Computed values

optB88-vdW gives the (11-20) yttrium orthoaluminate surface [R-3c] (5.3 Å thick film) (remark: doubtful: it includes the strain energy of another functional's geometry) a surface energy σ of 1.62 J/m2. DFT-PBE predicts that alpha-tungsten has a cell volume per atom of 16.1 A^3/atom. In the lab, it shows a volume of 15.85 Å³/atom (diffraction). DFT-PBE predicts that ordered Hf₀.₅Zr₀.₅C [P4/mmm] has a cell volume per atom of 12.7 A^3/atom. DFT-PBE predicts that niobium substituting for tantalum (Nb_Ta) in AlTaTi₂C₂ [P6₃mc] (16.7% Nb substitution) has an electronic density of states near the Fermi level (within about 0.4 eV) of 0.321 states/eV per atom. DFT-PBE predicts that Zn substituting for Co in CoNiSi4 [Pmmn] (1 in 4) (remark: doubtful: it includes the strain energy of another functional's geometry) has a substitution energy of 3.37 eV. DFT-PBE gives Eu₃BaO₄ [Pm-3m] a magnetization M of 2.62 μB/atom. DFT-PBEsol predicts that manganese substituting for silicon (Mn_Si) (site 1 of 3) in Ge₄Si₃C [P3m1] (16.7% Mn substitution) has a length of lattice vector a of 3.654 Å, a cell length c of 12.92 Å, an average of the 4 shortest interatomic distances from the doping site of 2.454 Å and a volume change per atom of -1.251 %. HSE06@PBE predicts that the (100) ordered GaSe₀.₅S₀.₅ surface [Pmn2₁] (7.5 Å thick film) has a calculated E_gap of 2.07 eV.